Calculated properties

Crystal, Space group, Method, Remark, Result, experiment
GeNaS4Sc, No. 12, G0W0 with the Bethe-Salpeter equation (from r2SCAN), -, calculated G0W0+BSE optical gap 3.04 eV; lowest direct excitonic transition energy from G₀W₀ and the Bethe–Salpeter equation 3.08 eV; calculated exciton binding energy E_b accounted for in the optical band gap 0.51 eV, -
SrCdHf2O6, Cmcm, G0W0 with the Bethe-Salpeter equation (from r2SCAN), -, calculated G0W0+BSE optical gap 4.81 eV; lowest direct excitonic transition energy from G₀W₀ and the Bethe–Salpeter equation 4.81 eV; calculated exciton binding energy E_b accounted for in the optical band gap 0.30 eV, -
Ge2S5Tl2, No. 15, G0W0 with the Bethe-Salpeter equation (from r2SCAN), -, calculated G0W0+BSE optical gap 3.24 eV; lowest direct excitonic transition energy from G₀W₀ and the Bethe–Salpeter equation 3.27 eV; calculated exciton binding energy E_b accounted for in the optical band gap 0.26 eV, Ge2S5Tl2 (phase not stated): band gap = 2.6 eV
Li3NbO4, P4122, G0W0 with the Bethe-Salpeter equation (from r2SCAN), "estimated for the indirect exciton, with the direct one at 5.02 eV", calculated G0W0+BSE optical gap 4.90 eV, -
Al5Be4In4LiN20Si6, No. 7, G0W0 with the Bethe-Salpeter equation (from r2SCAN), "estimated for the indirect exciton, with the direct one at 4.88 eV", calculated G0W0+BSE optical gap 4.74 eV, -
GaSe, No. 61, G0W0 with the Wannier-Mott model (from r2SCAN), "estimated for the indirect exciton, with the direct one at 2.45 eV, and with the binding by the Wannier-Mott model", calculated G0W0+BSE optical gap 2.30 eV, GaSe (P-6m2): band gap = 1.99 eV (band-edge photoluminescence peak)
Bi2Ga4O9, No. 55, G0W0 with the Bethe-Salpeter equation (from r2SCAN), -, calculated G0W0+BSE optical gap 4.48 eV; lowest direct excitonic transition energy from G₀W₀ and the Bethe–Salpeter equation 4.50 eV; calculated exciton binding energy E_b accounted for in the optical band gap 0.40 eV, band gap = 2.75 eV (powder)
B3CsF12Mg, No. 161, G0W0 with the Bethe-Salpeter equation (from r2SCAN), -, calculated G0W0+BSE optical gap 11.72 eV; lowest direct excitonic transition energy from G₀W₀ and the Bethe–Salpeter equation 11.72 eV; calculated exciton binding energy E_b accounted for in the optical band gap 1.78 eV, -
GaAlS3, Pnma, G0W0 with the Bethe-Salpeter equation (from r2SCAN), -, calculated G0W0+BSE optical gap 4.17 eV; lowest direct excitonic transition energy from G₀W₀ and the Bethe–Salpeter equation 4.19 eV; calculated exciton binding energy E_b accounted for in the optical band gap 0.29 eV, -